First-principles data

compound & symmetry & case & lab value & theory & volume [Å³ per atom] \\
\hline
Ta$_{3}$Mo$_{2}$C$_{5}$ & Immm & (100) in-plane biaxial strain of -1% & - & MACE-MPA-0 (machine-learned potential) & 10.8 \\
NaCdSb & Pnma & +1.2% biaxial strain in the (100) plane & - & DFT-PBEsol & 26.7 \\
Ru$_{4}$GeSi$_{3}$ & R3 & (11-20) in-plane biaxial strain of +3.6% & - & DFT-PBEsol & 13.8 \\
GeTe & F-43m & - & GeTe (Fm-3m): volume = 27.16 Å³/atom (diffraction) & DFT-PBE & 38.5 \\
TaMoSe4 & P-6m2 & - & - & PBE+D3(BJ) & 20.6 \\
Sc$_{2}$BAl$_{3}$N$_{6}$ & Cm & - & - & DFT-PBEsol & 11.2 \\
Sn$_{2}$SSe & P4/mmm & - & - & PET-OMAD-S (machine-learned potential) & 25.0 \\
BaPbHf$_{2}$O$_{6}$ & Amm2 & - & - & rSCAN & 14.3 \\